| formula | symmetry | case | method | result | experimental value |
|---|---|---|---|---|---|
| trigonal Bi2 Te3 | P3̄m1, no. 164 | - | r2SCAN+rVV10 | bulk elastic modulus 28 GPa | Bi2 Te3 (alpha, rhombohedral tetradymite, R-3m): bulk modulus 32.5 GPa |
| orthorhombic Cu1 Ni2 Te2(001) surface | Pmm2, no. 25 | - | learned potential, on a structure that it relaxed and DFT didn't | adsorption energy of CO predicted by a machine-learned interatomic potential on its own optimized structure, with no DFT optimization -0.95 eV | - |
| orthorhombic In3 Rh4 Ta1 | Pmmn, no. 59 | - | DFT-PBEsol | net magnetization 0.00 μ_B/atom | - |
| α-NiS | - | - | DFT-r2SCAN | net magnetization 0.00 μ_B/atom | - |
| hexagonal B16 Hg2 V9 | P6̄m2, no. 187 | - | DFT-r2SCAN | net magnetization 0.00 μ_B/atom | - |
| orthorhombic Au3 Cu1 Ti4 | Pmm2, no. 25 | neutral copper vacancy, Cu-rich | DFT-r2SCAN | formation energy 1.65 eV | - |
| trigonal O6 Sn1 Ti2 | P3̄1m, no. 162 | - | HSEsol | calculated Eg 3.55 eV | - |
| orthorhombic Ag1 Na2 Sb1(310) surface | Cmcm, no. 63 | - | r2SCAN+rVV10 | surface energy γ 0.58 J m⁻² | - |
| triclinic Ag4 Au1 O32 Ru3 S8 | P1̄, no. 2 | - | DFT-r2SCAN | volumetric mass density 4.53 g/cm3; energy relative to competing phases 20 meV/atom; atomization energy per atom 4.19 eV/atom | - |
| monoclinic Ni2 Pt1 | P2/m, no. 10 | - | DFT-r2SCAN | volume 12.5 Å³ per atom | - |
| rhombohedral Al5 N5 O11 Re4 Zn3 | R3m, no. 160 | - | DFT-r2SCAN | formation enthalpy -1.88 eV/atom | - |
| trigonal La6 O36 Sb6 Tc1 Th1 Ti4 | P321, no. 150 | - | DFT-r2SCAN | volumetric mass density 5.83 g/cm3; atomization energy per atom 5.94 eV/atom | - |
| tetragonal Co2 Mg1 O4 | P4₁22, no. 91 | - | r2SCAN+U | modulus of rigidity (G) 78 GPa; Young's modulus 207 GPa | - |
| V5Mn4Fe | R-3m | - | DFT-r2SCAN | volume 13.3 Å³ per atom | - |
| Mo3Te4 | R-3 | (01-12) surface | r2SCAN+rVV10 | WF 5.22 eV | - |
| LiAlO2 | I41/amd | - | DFT-r2SCAN | volumetric mass density 3.53 g/cm3; energy relative to competing phases 35 meV/atom; atomization energy per atom 5.65 eV/atom | density 3.51 g/cm³ (δ) |